First-principles data

Within B3LYP, trigonal MgCd₂SSe₂ (space group P3m1) is found to have a calculated VBM–CBM gap of 1.3 eV.
tetragonal Cd₂SePo (space group I4̄2d) was studied in HSE06, where its calculated VBM–CBM gap equals 0.6 eV.
GeSiC2 (space group P-4m2) (at 4 GPa) was studied in WC, where its calculated VBM–CBM gap equals 1.4 eV.
Ag2Zn3Al (space group R-3m) was studied in N12, where its calculated VBM–CBM gap equals 0.0 eV.
cubic chromium diselenide (CrSe₂) (space group Pa3̄) was studied in HISS, where its calculated VBM–CBM gap equals 0.0 eV. In experiments on CrSe2 (1H (trigonal prismatic) monolayer, P63/mmc), the band gap is 0.75 eV (monolayer, film, nanostructure, scanning tunneling spectroscopy).
Within WC, cubic Sc₃SiO (space group Pm3̄m) is found to have a calculated VBM–CBM gap of 0.0 eV.
rhombohedral RbK₂LaBr₆ (space group R3) was studied in optB88-vdW, where its calculated VBM–CBM gap equals 3.9 eV.
Within LDA, cubic Mg₃Co₄Si₄ (space group I4̄3m) is found to have a calculated VBM–CBM gap of 0.0 eV.
tetragonal ZrRuAg₂ (space group I4/mmm) was studied in MS2, where its calculated VBM–CBM gap equals 0.0 eV.
Within evGW0@r2SCAN, orthorhombic AgAlSTe (space group I2₁2₁2₁) is found to have a calculated VBM–CBM gap of 2.1 eV.
Within HSE06, hcp Pb (space group P63/mmc) (started as C2/m) is found to have a calculated VBM–CBM gap of 0.0 eV. Experimentally, Pb (Fm-3m) has a band gap of 0 eV (a metal, no gap).
cubic Pd₆HfSn (space group Fm3̄m) was studied in HSE06, where its calculated VBM–CBM gap equals 0.0 eV.